Simulation summary

crystal	space group	case	functional	result	observed
rhombohedral Li₇NbO₆	R3, #146	+2% biaxial strain in the (10-10) plane	GGA-PBEsol	V/N 9.4 Å³ per atom	-
CPbTi₂ MAX phase	-	+0.75% biaxial strain in the (0001) plane	GGA-PBEsol	cell parameter a 3.210 angstrom; c-axis lattice parameter 13.77 angstrom; density 8.515 g/cc; average nearest-neighbour interatomic distance 2.358 angstrom; smallest first-neighbour distance of lead 3.009 angstrom; maximum first-shell bond length around lead 3.210 angstrom	unstrained CPbTi2 (P63/mmc): a = 3.2 Å (powder), density 8.55 g/cm³ (theoretical density from lattice parameters)